Computed values

[r2SCAN] LaZnO in R-3m: average volume per atom = 20.3 Å³ per atom
[r2SCAN] Al2 As2 Si7 in R3m, rhombohedral: average volume per atom = 21.1 Å³ per atom
[HSE06] Ga4 Ge1 Hg2 P8 Si1 in Pm, monoclinic: average volume per atom = 21.0 Å³ per atom
[r2SCAN+rVV10] O1 S3 Si2 in P-31m, trigonal: average volume per atom = 21.0 Å³ per atom
[r2SCAN] Hf3 N6 Ta1 Ti2 in P-6m2, hexagonal: average volume per atom = 10.8 Å³ per atom
[HSE06] Ge2 N6 Ti1 Zn3 in Pna21, orthorhombic: average volume per atom = 11.6 Å³ per atom
[r2SCAN] Cu6 Hf2 In3 Li1 O12 in P-31m, trigonal: average volume per atom = 13.3 Å³ per atom
[PBEsol] LuZrCo4 in F-43m: average volume per atom = 13.4 Å³ per atom
[r2SCAN] C5 Ti8 in R-3m, rhombohedral: average volume per atom = 12.4 Å³ per atom
[r2SCAN] Pd5AgHg2 in P4/mmm: average volume per atom = 16.5 Å³ per atom
[r2SCAN] Co4 Mn1 Sb1 Sn3 Ti3 in P-43m, cubic: average volume per atom = 17.0 Å³ per atom
[r2SCAN] Ba8Sc3Sb5O24 in Pm-3m: average volume per atom = 14.2 Å³ per atom
[r2SCAN+rVV10] LiSrGa2AlN4 in P42/m: average volume per atom = 11.9 Å³ per atom
[PBEsol] B2 Ir1 La2 in Immm, orthorhombic: average volume per atom = 23.2 Å³ per atom
[r2SCAN] In3 S4 in C2/m, monoclinic: average volume per atom = 23.8 Å³ per atom [expt.: In3 S4 (Fd-3m): volume = 22.02 Å³/atom (diffraction)]
[HSE06] Cd4 S3 Se1 in P-43m, cubic: average volume per atom = 26.3 Å³ per atom
[r2SCAN] B4 Fe1 Gd2 Os1 in P21/m, monoclinic: average volume per atom = 12.4 Å³ per atom
[r2SCAN] AgCu2Sc3Se6 in C2/m: average volume per atom = 21.4 Å³ per atom
[r2SCAN+U] Ba1 Lu2 Mn1 O5 in Pnma, orthorhombic: average volume per atom = 13.6 Å³ per atom
[r2SCAN+rVV10] Y15Bi4Mg5AsSe15 in R-3m: average volume per atom = 25.2 Å³ per atom
[r2SCAN] SrNbO3 in Pnma: average volume per atom = 13.1 Å³ per atom [expt.: volume = 13.07 Å³/atom (diffraction)]
[vdW-DF3-opt2] LiNdTe5Se in P21/m: average volume per atom = 29.2 Å³ per atom
[r2SCAN] BaNi2P8 in I4/mmm: average volume per atom = 19.2 Å³ per atom
[r2SCAN+U+rVV10] Br4 Mg1 Mn1 Pb2 S2 in P21/c, monoclinic: average volume per atom = 26.1 Å³ per atom
[r2SCAN] low-temperature phase manganese bismuth: average volume per atom = 24.3 Å³ per atom [expt.: volume = 24.50 Å³/atom (diffraction)]
[r2SCANh] bismuth pyrotitanate in P212121, orthorhombic: average volume per atom = 12.9 Å³ per atom
[HSE06] tin(IV) pyrophosphate in P21/c, monoclinic: average volume per atom = 13.6 Å³ per atom [expt.: SnP2O7 (Pa-3): volume = 14.04 Å³/atom (diffraction)]
[r2SCAN+U] tungsten trioxide in P21/c, monoclinic: average volume per atom = 13.2 Å³ per atom [expt.: WO3 (P4/nmm): volume = 13.83 Å³/atom (diffraction)]
[r2SCAN] ScHfN2 in P4/nmm: average volume per atom = 11.4 Å³ per atom
[r2SCAN] Mo1 N2 Ti4 in I4/mmm, tetragonal: average volume per atom = 12.5 Å³ per atom
[r2SCAN+rVV10] As1 Cu1 Li1 Na1 S4 in I-4, tetragonal: average volume per atom = 20.3 Å³ per atom
[r2SCAN] La2 O9 Si1 Ti2 in C2/m, monoclinic: average volume per atom = 12.5 Å³ per atom [expt.: volume = 12.42 Å³/atom (diffraction)]